Computed values

DFT (PBEsol) predicts that Fe$_2$BiAsO$_6$ in R3, rhombohedral (+2% biaxial strain in the (0001) plane) (remark: doubtful) has a strain energy per atom of 7.417 meV atom⁻¹.

DFT (r2SCAN) gives a sheet of Al2SeS (+2% biaxial strain in its plane) a strain energy per atom of 6.915 meV atom⁻¹ and an average in-plane stress (tensile positive) of 2.030 N/m.

GW (G₀W₀@PBE) predicts that Sb$_2$Se$_2$Te in R3m, rhombohedral (remark: doubtful: the step to a band edge, which was taken from another method's bands, may not hold here) has a computed smallest valence-to-conduction band gap at the same k-point of 0.246 eV.

WC predicts that AlB$_2$N$_3$ in Imm2, orthorhombic has an electron effective mass m* of 0.40 m_e.

DFT (PBEsol) predicts that Al3AsSb2 in P3m1 has a unit-cell parameter a of 4.248 Å, a unit-cell parameter c of 10.42 Å, a ρ of 4.073 g cm⁻³, an average nearest-neighbour interatomic distance of 2.564 Å, a shortest Sb–neighbor distance in the first coordination shell of 2.631 Å and a maximum distance from Sb to its first-shell neighbors of 2.666 Å.

DFT (PBEsol) predicts that the barium zirconium tin oxide Ba$_3$ZrSn$_2$O$_9$ in P4/mmm, tetragonal has a computed smallest valence-to-conduction band gap at the same k-point of 1.821 eV.

SevenNet-l3i5 (machine-learned potential) predicts that BaSrTi2S6 in P4/mmm has a compression modulus of 82 GPa.

DFT (PBEsol) gives cubic HfO$_2$ a total energy with respect to the P42/nmc structure of 23.00 meV atom⁻¹.

DFT (PBEsol) gives rock-salt CrN in Fm-3m, cubic (remark: not the ground state) a mean density of states in a window of roughly ±0.2 eV centred on E$_F$ of 1.198 states/eV per atom, an average Fermi velocity of 2.441 10⁵ m/s, an electron spin polarization in an energy window around E$_F$ of 58.99 % and a maximum atom-resolved spin moment of 1.931 Bohr magnetons. In experiments on it, the ordered moment is 2.4 μB (for Cr, in the orthorhombic phase below the Néel point, by neutron diffraction).

PET-OMat-S+D3(BJ) (machine-learned potential) gives AlInGa6Sb6As2 in Imm2 a volume of 28.2 Å³ per atom.

PBE+U gives the strontium lanthanum manganese oxide Sr$_4$La$_2$Mn$_6$O$_{13}$ in Fmmm, orthorhombic a net magnetization of 0.40 Bohr magnetons per atom.

optB86b-vdW gives intermetallic SrTiNi$_2$Zn in Amm2, orthorhombic (+2% biaxial strain in the (001) plane) a mean density of states in a window of roughly ±0.2 eV centred on E$_F$ of 0.942 states/eV per atom.